First-principles data

We ran PBEsol+D3 on B1 calcium monosulfide and found that its volume is 22.1 Å³/atom. In experiments on it, the volume is 23.03 Å³/atom (diffraction).

We ran PET-OMAD-S (machine-learned potential) on rhombohedral sodium azide (+1.6% biaxial strain in the (0001) plane) and found that its volume is 15.0 Å³/atom.

When beta-dimagnesium silicide (-0.75% biaxial strain in the (001) plane) is calculated with SevenNet-l3i5 (machine-learned potential), the volume is 21.3 Å³/atom. Experimentally, unstrained Mg2Si (Fm-3m) has a volume of 21.34 Å³/atom (diffraction).

We ran GGA-PBEsol on Ni3Pb in Pm-3m, no. 221 and found that its volume is 13.2 Å³/atom.

We ran optB86b-vdW on elemental barium-I and found that its volume is 58.4 Å³/atom. In the lab, it shows a volume of 62.50 Å³/atom (5 K, diffraction).

We ran RPBE on rock-salt MgS in Fm-3m (+2% biaxial strain in the (001) plane) and found that its volume is 18.9 Å³/atom. Measurements on unstrained MgS (Fm-3m) find a volume of 17.61 Å³/atom (diffraction).

When GaAl2N3 in P3m1, no. 156 (-2% biaxial strain in the (0001) plane) is calculated with PET-OMAD-S+D3(BJ) (machine-learned potential), the volume is 10.3 Å³/atom.

When B19 WIr (+1.5% biaxial strain in the (001) plane) is calculated with PET-OMat-S (machine-learned potential), the volume is 15.5 Å³/atom. When unstrained WIr (Pmma) is measured, the volume is 14.78 Å³/atom (diffraction).

We ran GGA-PBE on rock-salt RbCl in Fm-3m (at 2 GPa) and found that its volume is 33.7 Å³/atom. Experimentally, RbCl (Fm-3m) at ambient pressure has a volume of 35.60 Å³/atom (diffraction).

We ran PET-OMat-S (machine-learned potential) on zinc-blende boron monophosphide in F-43m, no. 216 and found that its volume is 11.7 Å³/atom. In the lab, it shows a volume of 11.68 Å³/atom (diffraction).

When Ti2VCN2 in I4/mmm, no. 139 is calculated with GGA-PBEsol, the volume is 9.1 Å³/atom.

We ran PBE+D3 on AlBP2 in P-4m2, no. 115 (+1% uniaxial strain along [100]) and found that its volume is 15.9 Å³/atom.

We ran r²SCAN on ordered Mg0.5Zn0.5O in P-4m2, no. 115 and found that its volume is 11.8 Å³/atom.

When cubic ceric oxide (+0.75% biaxial strain in the (001) plane) is calculated with WC, the volume is 13.3 Å³/atom. Measurements on unstrained CeO2 (Fm-3m) find a volume of 13.20 Å³/atom (diffraction).

We ran GGA-PBEsol on NaGe3 in Pm-3m and found that its volume is 18.9 Å³/atom.

We ran GGA-PBEsol on ScZnSb in F-43m, no. 216 and found that its volume is 21.7 Å³/atom.